tetragonal Sb3S3O2 in I4/mmm, #139 by rev-vdW-DF2 -> V/N 19 A^3/atom
tetragonal La5Zn2Sn in I4/mcm, #140 by DFT (PBEsol) -> V/N 29 A^3/atom [observed: volume = 31.06 Å³/atom (293 K, diffraction)]
orthorhombic Ba7Y3O2 in Cmmm, #65 by DFT (PBEsol) -> V/N 35 A^3/atom
triclinic C4H6N2S4 in P-1, #2, at a pressure of 1 GPa by r2SCAN+D3(BJ) -> V/N 12 A^3/atom
tetragonal ScAuHg in P4/mmm, #123 by DFT-LDA -> V/N 19 A^3/atom
CaSc2Te4 in I422 by PET-OMat-S (machine-learned potential) -> V/N 34 A^3/atom
triclinic LuSc5Se4Te4 in P-1, #2 by r2SCAN meta-GGA -> V/N 27 A^3/atom
trigonal HfZr2Mn3 in P-3m1, #164, spin polarisation off by MS0 -> V/N 16 A^3/atom
orthorhombic Ta2MoO8 in Cmm2, #35 by MS2 -> V/N 14 A^3/atom
TaNb11 in Immm, +0.5% biaxial strain in the (010) plane by MACE-MPA-0 (machine-learned potential) -> V/N 18 A^3/atom
orthorhombic CoNi4Au3 in Cmmm, #65 by DFT (PBEsol) -> V/N 13 A^3/atom
tetragonal Ti5ZnSn2 in I4/mmm, #139 by r2SCAN meta-GGA -> V/N 18 A^3/atom